[PBEsol] TaNbMoP3 [Amm2]: formation energy = -1.0 eV/atom
[PET-OMat-S (machine-learned potential)] KLi2As [R-3m], Ge substituting for As, 1 in 16: substitution energy = 2.0 eV
[PBEsol] Hf2TaSe6, neutral Ta-on-Hf antisite in a sheet, 36-atom cell: work function = 5.1 eV
[SevenNet-0 (machine-learned potential)] Zr5InPb3 [P63/mcm], Na substituting for Zr (7-fold site), 1 in 20: substitution energy = 0.9 eV
[r2SCAN+SOC] Ta5MoIr6 [#38], two widely spaced dopants (remark: doubtful: it includes the strain energy of another functional's geometry): interaction energy of the pair (negative for attraction) = 0.089 eV
[HSE06] Sc2ZrO [#65]: density of states within about 0.4 eV of the Fermi level = 0.633 states/eV per atom, shear modulus (Hill average) = 65.99 GPa, Young's modulus (Hill average) = 163.2 GPa, Poisson's ratio (Hill average) = 0.236, longitudinal speed of sound in a polycrystal = 6.427 km/s, transverse speed of sound in a polycrystal = 3.776 km/s
[HSE06] NaHgSe [#12]: lattice constant a = 7.553 Å, lattice constant b = 5.366 Å, lattice constant c = 9.121 Å, density = 5.438 g/cm³, mean distance to the nearest neighbour = 2.626 Å, β of the conventional cell = 88.39 °
[r2SCAN] LaIr2Si2 [#69]: volume = 18 Å³/atom [expt.: LaIr2Si2 (I4/mmm): volume 17.18 Å³/atom (diffraction)]
[r2SCAN] SrTiIr (1 0 0) surface [#129], 4.3 Å thick layer: mean distance to the nearest neighbour = 2.617 Å, distance between the film's outermost nuclei = 2.662 Å, shortest distance between two atoms = 2.380 Å
[MS0] HfZrS3Te [P-3m1], neutral S-on-Hf antisite, 36-atom cell: density of states within about 0.4 eV of the Fermi level = 0.258 states/eV per atom
[r2SCAN+SOC] Sr3AsBi (1 0 0) surface [#59], 9.6 Å thick layer: electron affinity = 3.3 eV
[LDA] PtPd2Al (1 0 1) surface [#140], 8.9 Å thick layer: density of states within about 0.2 eV of the Fermi level = 0.608 states/eV per atom